DFT results

formula & space group & system & experiment & theory & remark & result \\
\hline
Cu12AlZnBi2 & P-6m2 & - & - & PBE+D3(BJ) & - & electronic DOS in a window of about ±0.4 eV centered on the Fermi energy 0.313 states/eV per atom \\
Al2GaP3 & I-4m2 & - & - & GW (G0W0@PBE) & - & calculated band gap 2.20 eV \\
ordered As2Se0.5S0.5 & P3m1 & Br dopant on a Se site (site 2 of 2), 1 in 6 & - & DFT-PBEsol & doubtful & electronic DOS in a window of about ±0.4 eV centered on the Fermi energy 0.337 states/eV per atom \\
Bi2GdPt2Y & R3m & Zr dopant on an Y site, 1 in 4 & - & MACE-MPA-0 (machine-learned potential) & - & ΔE_sub 0.80 eV \\
ordered Ga0.25Al0.75P0.25Sb0.25As0.5 & Amm2 & - & - & DFT-PBE & - & average distance between As and its 4 nearest neighbours 2.500 Å \\
zinc-blende GaN(110) surface & - & 6.3 Å film & GaN (wurtzite, P63mc): electron affinity = 4.1 eV (298 K) & PBE0@PBE & - & electron affinity (EA) 3.37 eV \\
tellurantimony (Sb2Te3) & - & sheet, 1 layer & - & r²SCAN+D3(BJ) & - & ionization potential (IP) 5.08 eV \\
C5Nb3W3 & Cm & - & - & DFT-PBEsol & - & electronic DOS in a window of about ±0.4 eV centered on the Fermi energy 0.402 states/eV per atom \\
AlLaO3 & Imma & Ce dopant on a La site, 25% Ce & undoped AlLaO3 (R-3c): band gap = 5.6 eV (single crystal, optical measurement) & HSE03 & doubtful & calculated largest spacing between adjacent energy levels near the Fermi level 3.111 eV; calculated E_gap (HOMO-LUMO) 3.111 eV \\
SnGeSiN4 & P21/m & (010) surface, 7.8 Å film & - & DFT (LDA) & - & ionization potential (IP) 5.91 eV \\
CoLi2O4Ti & C2/m & Ni dopant on a Li site, 12.5% Ni & - & DFT-PBE & - & a-axis lattice constant 9.940 Å; lattice parameter b 2.944 Å; c-axis lattice parameter 5.094 Å; doped-site bond distance d_avg, averaged over the 6 nearest neighbours 2.116 Å; relative change in mean atomic volume 0.006 % \\
beta-Si3N4 & P63/m & (0001) surface, 4.4 Å film & Si3N4 (phase not stated): mean surface energy = 1.8 J/m² (clean powder surface) & DFT-r2SCAN & doubtful: it includes the strain energy of another functional's geometry & γ_surf 3.19 J m-2 \\
As4Mo5(110) surface & I4/m & 6.8 Å film & - & DFT-r2SCAN & doubtful: it includes the strain energy of another functional's geometry & γ_surf 1.18 J m-2 \\
ordered Ga0.5Al0.5N & P3m1 & Ge dopant on a N site (site 6 of 6), 1 in 24 & - & DFT (LDA) & doubtful: it includes the strain energy of another functional's geometry & ΔE_sub 6.60 eV \\
Hg2SeTe & P3m1 & - & - & PET-MAD-S 1.6 (machine-learned potential) & - & volume per atom 32.7 Å³/atom \\
Al7Mo & Pm-3 & neutral H interstitial defect, 32-atom cell, from the pure elements & - & PET-MAD-S 1.6 (machine-learned potential) & - & formation enthalpy 0.21 eV \\
InGa3Se4 & - & sheet & - & PBE+D3(BJ) & doubtful & electron affinity (EA) 3.99 eV \\
HfZrNbN3 & Imm2 & - & - & DFT-PBE & - & volume per atom 11.6 Å³/atom \\
Co3S4 & Fd-3m & Mn substituting for Co (6-fold site), 16.7% Mn & - & DFT-r2SCAN & doubtful: the cells may be in different spin or electronic states, so their differences needn't come from the stated change & electronic DOS in a window of about ±0.4 eV centered on the Fermi energy 0.384 states/eV per atom; net spin magnetic moment per cell 7.938 μ_B \\
YNbO4 & P21 & - & - & DFT-PBEsol & - & electron effective mass 1.90 m0 \\
MgCdS2 & R3m & (11-20) surface, 8.1 Å film & - & DFT-r2SCAN & - & electron affinity (EA) 3.64 eV \\
o-PRuZr & - & O dopant on a P site, 12.5% O & - & DFT-PBEsol & - & a-axis lattice constant 6.455 Å; lattice parameter b 3.798 Å; c-axis lattice parameter 7.249 Å; doped-site bond distance d_avg, averaged over the 9 nearest neighbours 2.614 Å; relative change in mean atomic volume -1.028 % \\
6R-CaGe2(11-20) surface & - & 4.0 Å film & - & LAK & doubtful: it includes the strain energy of another functional's geometry & γ_surf 0.72 J m-2 \\
Al2CuIr & P4/mmm & - & - & DFT-PBEsol & without LO-TO splitting & ω_max(Γ) 398 cm^-1 \\
In2N3Zr & Immm & - & - & MACE-MPA-0 (machine-learned potential) & doubtful: the cell and its end members may not have kept one structure & mixing enthalpy with respect to Fm-3m ZrN and Fm-3m InN 128.0 meV atom⁻¹ \\
NbSe8W3 & P-6m2 & neutral W vacancy (site 2 of 2), 36-atom cell & - & GFN1-xTB (tight binding) & - & electronic DOS in a window of about ±0.4 eV centered on the Fermi energy 0.569 states/eV per atom \\
ordered TiGa0.5Al0.5(110) surface & Pmmm & 4.6 Å film & - & DFT-PBE & - & γ_surf 1.67 J m-2 \\
BaSrZnWO6 & F-43m & - & - & DFT (LDA) & doubtful: the cell and its end members may not have kept one structure & mixing enthalpy with respect to Fm-3m Sr2ZnWO6 and Fm-3m Ba2ZnWO6 5.085 meV atom⁻¹ \\
Al2Cu & P2/m & - & Al2Cu (θ, tetragonal, I4/mcm): density = 4.34 g/cm³ & DFT-PBEsol & - & a-axis lattice constant 4.690 Å; lattice parameter b 2.790 Å; c-axis lattice parameter 6.546 Å; theoretical density 4.559 g/cm^3; mean nearest-neighbour (NN) spacing 2.604 Å; cell angle beta (conventional cell) 91.92 degrees \\
Pt2Si & P-62m & - & Pt2Si (I4/mmm): formation enthalpy = -213 kJ/mol (298 K) & BLYP & doubtful: it includes the strain energy of another functional's geometry & E_f -0.43 eV/atom \\
GeO3Pt(010) surface & Cc & 17.6 Å film & - & DFT-PBEsol & - & electron affinity (EA) 5.43 eV \\
BiSbSe2Te & - & I dopant on a Te site in a sheet, 14.3% I & - & PBE+D3 & doubtful & net spin magnetic moment per cell 0.001 μ_B; maximum local spin moment 0.000 μ_B \\